{"compound": "He", "space_group": "P6₃/mmc", "system": "at a pressure of 1.5 GPa", "method": "r2SCAN+D3(BJ)", "V/N [Å³/atom]": 10.8}
{"compound": "CdSnBi₂", "space_group": "Pmmn", "system": "cell parameters taken from HgSnBi₂", "method": "HSE06 hybrid DFT", "average DOS within approximately ±0.2 eV of the Fermi level [states/eV per atom]": 0.403}
{"compound": "Ba₅AuZn₄", "space_group": "P4/mmm", "system": "uniaxial strain ε = +1.5% along [100]", "method": "r2SCAN meta-GGA", "remark": "doubtful", "E(ε) − E(0) [meV per atom]": 1.006}
{"compound": "CsNa₂As", "space_group": "R-3m", "method": "MACE-MPA-0 (machine-learned potential)", "E_form [eV/atom]": -0.36}
{"compound": "SmYCo", "space_group": "Immm", "method": "DFT (PBEsol)", "remark": "doubtful", "average DOS within approximately ±0.2 eV of the Fermi level [states/eV per atom]": 3.650, "spin polarization near the Fermi level [%]": 77.94, "largest on-site spin moment [μ_B]": 5.541}
{"compound": "Pb₅HgS₃Te₃", "space_group": "P3m1", "method": "GW (G0W0@r2SCAN)", "photon energy at which the absorption coefficient reaches 10 μm⁻¹ [eV]": 1.281, "R at 589 nm [%]": 50.67, "refractive index n (λ = 589 nm)": 5.046, "extinction coefficient k at 589 nm": 2.090, "refractive index n (λ = 193 nm)": 1.204, "extinction coefficient k at 193 nm": 1.570}
{"compound": "YAgCuPb", "space_group": "F-43m", "method": "DFT (PBEsol)", "second-order elastic constant C44 [GPa]": 36.50, "Voigt-Reuss-Hill Poisson ratio ν_VRH": 0.390}
{"compound": "Co₂PtPd", "space_group": "P4/mmm", "system": "uniaxial strain ε = -0.5% along [001]", "method": "DFT-LDA", "theoretical band-gap energy [eV]": 0.00}
{"compound": "CoAg", "space_group": "R-3m", "system": "under biaxial strain of +1.6% in the (0001) plane", "method": "DFT-LDA", "V/N [Å³/atom]": 13.5}
{"compound": "Ge₂Bi₂S₅", "space_group": "P-3m1", "system": "under biaxial strain of +1.2% in the (0001) plane", "method": "HSE06 hybrid DFT", "theoretical band-gap energy [eV]": 0.91}
{"compound": "Mg₄Pd₃In", "space_group": "P4/mmm", "system": "uniaxial strain ε = +1.2% along [001]", "method": "PET-MAD-S 1.6 (machine-learned potential)", "V/N [Å³/atom]": 17.0}
{"compound": "Nb₄Ni₃", "space_group": "P6/mmm", "method": "DFT (PBEsol)", "bulk modulus B0 [GPa]": 213}
{"compound": "brookite TiO2", "space_group": "Pbca", "method": "GFN1-xTB (tight binding)", "theoretical smallest direct gap [eV]": 2.122, "experimental value": "band gap 3.1 eV (brookite)"}
{"compound": "Ba₃Sc₂HfO₉", "space_group": "P-3m1", "system": "under biaxial strain of +0.5% in the (0001) plane", "method": "r2SCAN meta-GGA", "a-axis lattice constant [Å]": 5.939, "c [Å]": 7.221, "D_calc [g/cm³]": 6.205, "average distance from each atom to its closest neighbor [Å]": 2.253, "shortest Sc–neighbor distance in the first coordination shell [Å]": 2.099, "distance from Sc to its farthest first-shell neighbor [Å]": 2.116}
{"compound": "B2 Mo₀.₅W₀.₅", "method": "HSE06 hybrid DFT", "theoretical band-gap energy [eV]": 0.00}
{"compound": "Hg₂Cd₄S₃Se₃", "space_group": "P3m1", "method": "DFT (PBEsol)", "V/N [Å³/atom]": 26.6}
{"compound": "Sr₅Pd", "space_group": "P4/mmm", "method": "HSE06 hybrid DFT", "V/N [Å³/atom]": 45.2}
{"compound": "BaCu₃O₄", "space_group": "Cmmm", "system": "uniaxial strain ε = -0.75% along [100]", "method": "r2SCAN meta-GGA", "remark": "doubtful: the cells may be in different spin or electronic states, so their differences needn't come from the stated change", "V/N [Å³/atom]": 15.0, "experimental value": "unstrained BaCu3O4 (Cmmm): volume 14.97 Å³/atom (diffraction)"}
{"compound": "Fe₅SnAl₄", "space_group": "P4/mmm", "method": "SevenNet-l3i5 (machine-learned potential)", "bulk modulus B0 [GPa]": 176}
{"compound": "La2CoNiC", "space_group": "P4/mmm", "method": "r2SCAN+rVV10", "E_form [eV/atom]": -0.15}
{"compound": "Sc₄ZrNi₅", "space_group": "P4/mmm", "method": "MACE-MPA-0 (machine-learned potential)", "lowest optical phonon frequency at Γ (imaginary shown as negative) [cm⁻¹]": 49.64}
{"compound": "AlRuNi₂C", "space_group": "P4/mmm", "method": "MS1", "average DOS within approximately ±0.2 eV of the Fermi level [states/eV per atom]": 0.439}
{"compound": "Mg₂InN", "space_group": "R-3m", "method": "r2SCAN meta-GGA", "average DOS within approximately ±0.2 eV of the Fermi level [states/eV per atom]": 0.201, "average Fermi velocity [10⁵ m/s]": 7.222}
{"compound": "Pb₂RuTaO₆", "space_group": "P4/mmm", "method": "OFR2", "average DOS within approximately ±0.2 eV of the Fermi level [states/eV per atom]": 0.252, "spin polarization near the Fermi level [%]": -69.85, "largest on-site spin moment [μ_B]": 0.749}
{"compound": "ZrNAt", "space_group": "Pmmn", "method": "PET-MAD-S 1.6+D3(BJ) (machine-learned potential)", "E_form [eV/atom]": -1.64}
{"compound": "PuO", "space_group": "R-3m", "system": "uniaxial strain ε = +2.4% along [1-100]", "method": "DFT (PBEsol)", "net magnetic moment μ [μB/atom]": 0.00}
{"compound": "CrFeIr2", "space_group": "Pmmm", "system": "+1% biaxial strain in the (001) plane", "method": "r2SCAN meta-GGA", "average DOS within approximately ±0.2 eV of the Fermi level [states/eV per atom]": 0.872, "average Fermi velocity [10⁵ m/s]": 3.595, "spin polarization near the Fermi level [%]": 1.11, "largest on-site spin moment [μ_B]": 3.272}
{"compound": "TiAgAl₃", "space_group": "P3m1", "system": "at a pressure of 20 GPa", "method": "HSE06 hybrid DFT", "theoretical band-gap energy [eV]": 0.00}
{"compound": "PdNi₅", "space_group": "P-62m", "method": "SevenNet-0 (machine-learned potential)", "bulk modulus B0 [GPa]": 208}
{"compound": "ordered Hf₀.₅Zr₀.₅S₃", "space_group": "Pm", "method": "HSE06+D3(BJ)", "photon energy at which the absorption coefficient reaches 10 μm⁻¹ [eV]": 2.743, "R at 589 nm [%]": 24.43, "refractive index n (λ = 589 nm)": 2.954, "extinction coefficient k at 589 nm": 0.015, "refractive index n (λ = 193 nm)": 2.295, "extinction coefficient k at 193 nm": 2.082}
{"compound": "YTiZrIr₂", "space_group": "I-4m2", "method": "DFT (PBEsol)", "bulk modulus B0 [GPa]": 149}
{"compound": "LaCuSe₃", "space_group": "R-3c", "method": "AM05", "V/N [Å³/atom]": 22.2}